Formula	Space group	Case	Theory	Remark	Result	measured
tetragonal TiNbMo2Al12	I4/mmm, no. 139	-	HSE06	-	density of states within about 0.4 eV of the Fermi level 0.249 states/eV per atom	-
orthorhombic Pt2Co3Rh5Ni6	Fmm2, no. 42	-	r²SCAN+rVV10	-	density of states within about 0.4 eV of the Fermi level 1.014 states/eV per atom; spin polarisation near the Fermi level -49.95 %; largest spin moment on one atom 2.188 μB	-
rhombohedral Ti2ZrMoC4	R3m, no. 160	neutral vacant C site (next to 3 Mo and 3 Zr), supercell size: 32 atoms	v2-sregTM	doubtful: the average over energy may be far from the value at the Fermi level itself, and can even change the other way	density of states within about 0.4 eV of the Fermi level 0.283 states/eV per atom	-
D03 Fe3Ge	-	-	OFR2	-	density of states within about 0.4 eV of the Fermi level 0.869 states/eV per atom; spin polarisation near the Fermi level -32.91 %; largest spin moment on one atom 2.529 μB	Fe3Ge (Pm-3m): ordered moment = 2.2 μB (for Fe, by magnetisation measurements)